Simulation summary

Within SCAN+rVV10, orthorhombic As2Te5 (space group Fdd2, No. 43) is found to have a heat of formation of 0.1 eV per atom.
trigonal Cu2ThSb2 (space group P-3m1, No. 164) was studied in DFT-HSE06, where its lowest Γ-point phonon frequency excluding acoustic modes (imaginary reported as negative) equals 63.24 1/cm.
rhombohedral GaSbAs2 (space group R-3m, No. 166) was studied in DFT-PBEsol, where its lowest Γ-point phonon frequency excluding acoustic modes (imaginary reported as negative) equals 65.16 1/cm.
rhombohedral Ga7NAs6 (space group R3m, No. 160) (fixed Ga7NP6 cell) was studied in DFT (LDA), where its density of states within about 0.4 eV of the Fermi energy equals 0.052 states/eV per atom.
Within DFT-r2SCAN, wurtzite BeO (space group P63mc) (+2.25% shear strain between [1-100] and [11-20]) (remark: without LO-TO splitting) is found to have a highest-frequency Γ mode without LO–TO splitting of 897 1/cm. Experimentally, unstrained BeO (bromellite, P63mc) has a highest zone-centre phonon of 1097 cm⁻¹ (Raman).
trigonal HfV3Ga2C2 (space group P3m1, No. 156) was studied in DFT-PBEsol, where its lowest Γ-point phonon frequency excluding acoustic modes (imaginary reported as negative) equals 82.39 1/cm, its phonon-limited basal-plane resistivity at 300 K equals 33.94 micro-ohm cm, its phonon-limited resistivity along the c axis at 300 K equals 53.87 micro-ohm cm, its λ equals 0.289 and its electron mean free path at 300 K equals 5.147 nm.
Within DFT-PBEsol, orthorhombic KLiTa2O6 (space group Pmm2, No. 25) is found to have a CBM effective mass of 0.46 m_0.
Within HISS, tetragonal ordered YHg0.75Zn0.25 (space group P4/mmm, No. 123) (pressure: 8 GPa) is found to have a density of states within about 0.2 eV of the Fermi energy of 0.504 states/eV per atom.
Within DFT-PBEsol, trigonal SrAl2C2 (space group P-3m1, No. 164) ((0001) biaxial strain, ε = +1%) is found to have a volume of 14 Å3/atom.
Within rVV10, monoclinic Ca2PbCl6 (space group C2/m, No. 12) (fixed Ca2PbBr6 cell) (remark: without LO-TO splitting) is found to have a highest-frequency Γ mode without LO–TO splitting of 243 1/cm.
A15 V3Sn was studied in r2SCAN+SOC, where its volume equals 15 Å3/atom. Experimentally, it has a volume of 15.23 Å³/atom (diffraction).
monoclinic AlSb3S2Se4 (space group Cm, No. 8) was studied in PET-MAD-S 1.6 (machine-learned potential), where its heat of formation equals -0.4 eV per atom.
Within DFT-PBEsol, tetragonal Ta2AuAl (space group P4/mmm, No. 123) is found to have a C13 of 147.6 GPa, a C33 of 263.9 GPa, a C44 of 121.6 GPa, an isotropically averaged Drude plasma energy of 4.641 eV, an unscreened plasma energy in the basal plane of 5.450 eV and a Drude plasma frequency for light polarized along c of 2.283 eV.
Within PBEsol+DMFT, orthorhombic MoRu (space group Pmma, No. 51) (fixed MoPt cell) is found to have a largest long-lived d-shell local moment in the paramagnetic state of 0.152 Bohr magnetons, a highest instantaneous on-site magnetic moment of the d electrons of 1.788 Bohr magnetons and a quasiparticle mass enhancement of 1.167.
Within DFT-HSE06, NbNi2 (space group Immm) is found to have a calculated energy band gap of 0.0 eV.
tetragonal tin ditelluride (space group I4/mmm, No. 139) was studied in DFT (LDA) (remark: doubtful: it includes the strain energy of another functional's geometry), where its heat of formation equals -0.1 eV per atom.